Calculated properties

inverse spinel NiAl₂O₄ in Imma, No. 74; WC; largest on-site spin moment 1.554 μB
Cd2SnPbP4 in I-4; HSEsol; calculated VBM–CBM gap 0.7 eV
tetragonal Y₂ScInO in P4/mmm, No. 123, neutral Y_In, supercell size: 30 atoms, reference: pure elements; MS0 (remark: doubtful: it includes the strain energy of another functional's geometry); defect formation enthalpy ΔH_f 2.9 eV
B2 PdAl, Sn_Pd, with 6.25% tin; DFT (r2SCAN); unit cell dimension a 3.075 Å; mean distance between the dopant and its 8 nearest neighbours 2.807 Å; change in average atomic volume 2.263 %
ScCoGa3 in Pm-3m, Si substituting for Ga (14-fold site), 1 in 18; rVV10; D(E) averaged from about 0.4 eV below to about 0.4 eV above E_F 0.502 states/eV per atom
monoclinic Pt₃Pd₇ in C2/m, No. 12; PET-OMat-S (machine-learned potential); polycrystalline shear modulus in the Voigt-Reuss-Hill approximation 44.93 GPa; Young's modulus (Voigt–Reuss–Hill average) 124.8 GPa; Poisson's ratio ν_H in the Hill approximation 0.389; aggregate compressional wave velocity V_P 4.138 km/s; transverse elastic wave velocity in the polycrystal 1.766 km/s; θ_D from elastic constants 239.2 K
monoclinic Cu₂ZnSiO₄ in C2/m, No. 12; DFT (PBEsol) (remark: without LO-TO splitting); maximum zone-center phonon frequency (no LO-TO splitting) 763 cm-1
MgAgAs-type TiPtGe, Lu_Ti, substituted fraction x = 1/8; DFT (r2SCAN); calculated width of the largest electronic gap close to E_F 0.929 eV; calculated highest occupied to lowest unoccupied eigenvalue gap 0.000 eV
AlBiS2 in R-3m, (11-20) surface, 5.2 Å film; DFT (PBEsol); workfunction 4.8 eV
cubic AmP in Fm3̄m, No. 225, (001) surface plane, 8.4 Å thin film; PBEsol+SOC; D(E) averaged from about 0.2 eV below to about 0.2 eV above E_F 2.073 states/eV per atom; largest on-site spin moment 5.758 μB; max. abs. orbital moment on a single atom 1.104 μB
orthorhombic Y₆RhZn₅ in Cmmm, No. 65, (010) surface plane, 7.4 Å thin film; optPBE-vdW; workfunction 3.7 eV
orthorhombic Sc₃GeTe₂ in Fddd, No. 70, (010) surface plane, 8.5 Å thin film; hybrid DFT (HSE06); D(E) averaged from about 0.2 eV below to about 0.2 eV above E_F 0.315 states/eV per atom
PrCo2B2 in I4/mmm, (101) surface, 6.6 Å film; DFT (PBEsol); E_surf 2.6 J/m2
tetragonal Ti₅Rh₄Pd in P4/mmm, No. 123, Sc_Ti (site 1 of 3), substituted fraction x = 1/20; optPBE-vdW; D(E) averaged from about 0.4 eV below to about 0.4 eV above E_F 1.179 states/eV per atom
tetragonal LaTaO₄ in I4₁/a, No. 88, (101) surface plane, 9.7 Å thin film; hybrid DFT (HSE06); calculated VBM–CBM gap 5.3 eV
orthorhombic TiNbW₄N₆ in Pmm2, No. 25, neutral V_Ti, supercell size: 48 atoms, reference: pure elements; vdW-DF-cx (remark: doubtful: it includes the strain energy of another functional's geometry); defect formation enthalpy ΔH_f 2.5 eV
monoclinic Zr₆SiGe₅ in C2, No. 5; PET-OMAD-S (machine-learned potential); K_0 126 GPa
CaOBr, Cl_Br in a sheet, substituted fraction x = 1/8; DFT (r2SCAN) (remark: doubtful); ionization energy 7.7 eV
CaNi2O5 in Cmcm; DFT (PBEsol) (remark: not the ground state); D(E) averaged from about 0.4 eV below to about 0.4 eV above E_F 0.596 states/eV per atom; spin polarization near E_F -22.89 %; largest on-site spin moment 0.664 μB
trigonal CdSb₂O₆ in P3̄1m, No. 162; DFT (PBEsol); unit cell dimension a 5.280 Å; lattice parameter c 4.813 Å [experiment: a = 5.24, c = 4.803 Å (powder XRD)]
monoclinic In₅GaSb₆ in C2, No. 5, (100) surface plane, 6.8 Å thin film; PBEsol+D3(BJ); ionization energy 4.6 eV
trigonal ordered Hf₀.₇₅Zr₀.₂₅Se₀.₇₅Te₁.₂₅ in P3m1, No. 156, Bi_Te (site 1 of 5), substituted fraction x = 1/20; optB88-vdW (remark: doubtful: it includes the strain energy of another functional's geometry); energy of substitution 1.6 eV
orthorhombic ordered Ba₂PdTe₀.₅S₀.₅ in Imma, No. 74; DFT (PBEsol); effective mass of electrons 0.57 mₑ
orthorhombic Cu₂O in Cmcm, No. 63, (100) surface plane, 11.0 Å thin film; r2SCAN+rVV10; calculated VBM–CBM gap 0.9 eV [experiment: bulk Cu2O (cuprite, Pn-3m): band gap = 2.17 eV]